GGA-PBEsol run on intermetallic Pt₂CuZn [Fm3̄m, cubic] finished: electronic DOS in a window of about ±0.2 eV centered on the Fermi energy = 0.172 states/eV per atom, mean carrier speed at the Fermi energy = 9.790 10⁵ m/s
GGA-PBE run on zirconium platinum selenide (ZrPt₃Se₈), ultrathin sheet finished: ionization potential = 5.48 eV
r2SCAN+D3(BJ) run on ScHO₂ [Cmc2₁, orthorhombic], O-site N (NO) (3-fold site), 25% N-doped finished: a = 3.321 angstrom, b = 13.50 angstrom, lattice constant c = 4.030 angstrom, mean separation between the doped site and its nearest neighbour (NN) = 1.027 angstrom, relative change in volume per atom = 7.777 %
GGA-PBE run on rhombohedral graphite (C) [R-3m], sheet, 2 layers (remark: doubtful) finished: work function Φ = 4.28 eV; vs observed: C (graphene, P63/mmc): work function 4.39 eV (monolayer, threshold X-PEEM)
GGA-PBE run on scandium indium nitride (ScInN₂) [P3m1, trigonal], (112̄0) facet, d_slab = 7.1 Å finished: surface energy σ = 1.38 J m⁻²
GGA-PBE run on GeSiN₂O [Cm, monoclinic], Ge-site Bi (BiGe), 25% Bi-doped finished: net spin magnetisation per cell = 0.999 Bohr magnetons, largest on-site spin moment = 0.250 Bohr magnetons
GGA-PBEsol run on Be₃B₂O₆ [P4₂/mnm, tetragonal] finished: electron effective mass m* = 0.87 m_e
WC run on oP10-FeB₄ (010) surface, d_slab = 10.5 Å (remark: doubtful) finished: work function Φ = 5.84 eV
r²SCAN run on WMo4C5 [Amm2], neutral C vacancy (site 1 of 3), 30-atom cell finished: electronic DOS in a window of about ±0.4 eV centered on the Fermi energy = 0.256 states/eV per atom
HSE03 run on Al₅P₂As₃ (010) surface [Cm, monoclinic], d_slab = 5.9 Å finished: ionization potential = 5.79 eV
LDA run on AlOCl [Pmmn, orthorhombic], ultrathin sheet, 3 ML finished: cleaving energy = 0.15 J m⁻²
GGA-PBEsol run on Sr₂NCl [R3̄m, rhombohedral], N-site O (ON), doped at 1 in 7, biaxially strained by +1% in the (0001) plane finished: substitutional energy = -2.93 eV
PBE0@PBE run on sodium tantalum oxide (NaTaO₃) [R3c, rhombohedral], (112̄0) facet, d_slab = 5.5 Å finished: calculated direct band gap = 6.421 eV; vs observed: bulk NaTaO3 (orthorhombic perovskite, Pnma): band gap 4.0 eV
GGA-PBEsol run on intermetallic InGaBi₂ (112̄0) surface [P3m1, trigonal], d_slab = 9.2 Å finished: electron affinity (EA) = 3.88 eV
vdW-DF-C09 run on Zr₂HfCN₂ [P3m1, trigonal], neutral N vacancy (VN) (next to 3 Hf and 3 Zr), supercell size: 24 atoms finished: electronic DOS in a window of about ±0.4 eV centered on the Fermi energy = 0.299 states/eV per atom
PET-MAD-S 1.6 (machine-learned potential) run on tungsten carbide (W₆C₅) [C2/m, monoclinic] finished: mean atomic volume = 10.8 Å³ per atom